rVV10 predicts that TiSnPtSe6 (space group P3m1) (+3.6% biaxial strain in the (0001) plane, other dimensions held) (remark: without LO-TO splitting) has an ω_max(Γ) of 225 cm-1.
LDA predicts that rock-salt InP (space group Fm-3m) has a density of electronic states g(E) within roughly 0.2 eV on either side of the Fermi level of 0.515 states/eV per atom and a mean Fermi velocity ⟨v_F⟩ of 7.821 10⁵ m/s.
Experimentally, MgTe (P63mc) has a formation enthalpy of -208 kJ/mol (powder, tabulated experimental enthalpy). r²SCAN predicts that wurtzite MgTe has an E_form of -1.06 eV per atom.
rigid-ion Morse (force field) predicts that Sr2GeO4 (space group P21/m) (at 4 GPa) has a cell volume per atom of 15.4 Å³ per atom.
GGA-PBEsol gives ScZn2Si (space group P4/mmm) an intrinsic resistivity at 300 K of 9.3 micro-ohm cm.
LDA gives CsCl-type MnPd (-1% biaxial strain in the (110) plane) (remark: not the ground state) a net magnetization of 2.12 μ_B/atom.
HISS gives NbWMo2Si8 (space group P4/mmm) a density of electronic states g(E) within roughly 0.4 eV on either side of the Fermi level of 0.140 states/eV per atom.
r²SCAN predicts that MgZnSn2Se3Te (space group Cm) (remark: doubtful) has a total (electronic + ionic) dielectric constant of 38.6.